Calculated properties

CrPd9Ag2 (space group P4/mmm, tetragonal), ferromagnetic (100) planes stacked antiferromagnetically by PBEsol → calculated band gap E_g 0.00 eV
ZnGeSe (space group P3m1, trigonal) by LDA → D(E) averaged from about 0.2 eV below to about 0.2 eV above E_F 0.312 states/eV per atom, average electron speed at the Fermi level 8.269 10⁵ m/s, polycrystalline shear modulus in the Voigt-Reuss-Hill approximation 35.97 GPa, Hill Young's modulus E_H 92.00 GPa, c11 112.8 GPa, c12 31.53 GPa
Mn5Ga2Pb (space group I-4m2) by HSE06 (remark: not the ground state) → volume per atom 18.3 Å3/atom
GdNi4In (space group F-43m), on the lattice of UNi4In by HSE06 (remark: doubtful) → magnetic moment 0.91 μB per atom; vs expt.: unstrained GdNi4In (F-43m): saturation moment per atom = 1.15 μB (powder, 2 K, SQUID magnetometry)
Ba2MgP2 (space group Cmc21) by HSE06 → calculated band gap E_g 1.60 eV
Pt4Ag3Sn (space group I4/mmm, tetragonal) by r2SCAN → E_f -0.16 eV/atom
Ca2SrCuO4 (space group Cmmm) by TM → reflectance at 589 nm 9.883 %, refractive index at a wavelength of 589 nm 1.912, Im(ñ) at 589 nm 0.084, refractive index at a wavelength of 193 nm 2.051, Im(ñ) at 193 nm 1.048
TiPdNiAl (space group P-6m2, hexagonal), ε_biax = +2% in the (10-10) plane, all other strains zero by EAM (force field) → strain energy 8.193 meV per atom, average of the two in-plane principal stresses (tension taken as positive) 3.878 GPa
D022 TaAl3 (space group I4/mmm, tetragonal) by PBEsol → lowest ω_opt(Γ) (< 0 if imaginary) 162.8 cm^-1
Na2LiCa6N3S3 (space group C2/m) by PET-OMat-S (machine-learned potential) → volume per atom 19.5 Å3/atom
Mn4GaC2As (space group P-6m2), at 4.5 GPa by LDA (remark: doubtful) → volume per atom 10.2 Å3/atom
Ca2CoZnO6 (space group C2/m, monoclinic), using the Ca2IrZnO6 cell parameters by r2SCAN → D(E) averaged from about 0.2 eV below to about 0.2 eV above E_F 0.443 states/eV per atom, spin polarization near E_F -96.65 %, maximum local spin moment 1.709 Bohr magnetons
CsTlRuBr6 (space group F-43m, cubic) by PBEsol+DMFT → largest persistent d-electron local moment in the paramagnet 1.747 Bohr magnetons, max. instantaneous d moment 2.144 Bohr magnetons
Nb2MoCu (space group P4/mmm, tetragonal) by PET-OMat-S (machine-learned potential) → volume per atom 16.2 Å3/atom
Cu2CdGeSe2Te2 (space group C2, monoclinic), biaxial ε_∥ = -0.8%, (010) plane by PBEsol → strain energy 0.658 meV per atom, average of the two in-plane principal stresses (tension taken as positive) -0.500 GPa
MnOs3Al2 (space group Cmmm, orthorhombic), at a pressure of 8 GPa by PBEsol → volume per atom 12.8 Å3/atom
Fe2Pt7 (space group P-31m, trigonal), +1.5% uniaxial strain parallel to [0001] by WC → magnetic moment 0.94 μB per atom
CTe2 (space group Pnma, orthorhombic) by BEEF-vdW → E_f 0.99 eV/atom
monoclinic AlNbO4 (space group C2/m, monoclinic), +0.75% uniaxial strain parallel to [010] by HSE06 (remark: doubtful) → CBM effective mass 1.26 m_0
CoPtPdNi5 (space group P4/mmm), +0.5% uniaxial strain along [110] by PBEsol+DMFT → largest persistent d-electron local moment in the paramagnet 1.573 Bohr magnetons, max. instantaneous d moment 1.861 Bohr magnetons
Co6AlGaSi4 (space group P6/mmm) by PET-OMat-S (machine-learned potential) → lowest ω_opt(Γ) (< 0 if imaginary) 55.88 cm^-1
La6Cu2ZnAg3 (space group I4mm, tetragonal) by SevenNet-l3i5 (machine-learned potential) → E_f -0.23 eV/atom
Au3InSn3 (space group R-3, rhombohedral) by PBEsol → D(E) averaged from about 0.4 eV below to about 0.4 eV above E_F 0.421 states/eV per atom
kotulskite (PdTe) (space group P63/mmc), +1.5% shear strain between [1-100] and [0001] by v2-sregTM → calculated band gap E_g 0.00 eV; vs expt.: unstrained PdTe (P63/mmc): band gap = 0 eV (a metal, no gap)
Sr2VSe4 (space group I4/mmm) by r2SCAN → D(E) averaged from about 0.2 eV below to about 0.2 eV above E_F 0.383 states/eV per atom, spin polarization near E_F 81.89 %, maximum local spin moment 1.446 Bohr magnetons
RuAu5 (space group C2/m, monoclinic) by PET-OMat-S (machine-learned potential) → E_f 0.20 eV/atom
Zr8Co3Cu (space group C222) by LDA → calculated band gap E_g 0.00 eV
ZnTiN2 (space group P3m1) by r2SCAN → E_f -1.02 eV/atom
C6H12AgN2O8 (space group P-1) by HSE06+D3(BJ) → volume per atom 9.5 Å3/atom
CsNaVF2Br4 (space group I-4m2, tetragonal) by r2SCAN (remark: doubtful) → CBM effective mass 7.98 m_0
B2 LaP by r2SCAN+rVV10 → D(E) averaged from about 0.2 eV below to about 0.2 eV above E_F 0.262 states/eV per atom, average electron speed at the Fermi level 3.943 10⁵ m/s
Sc2GeS4 (space group Fd-3m, cubic) by r2SCAN → CBM effective mass 0.64 m_0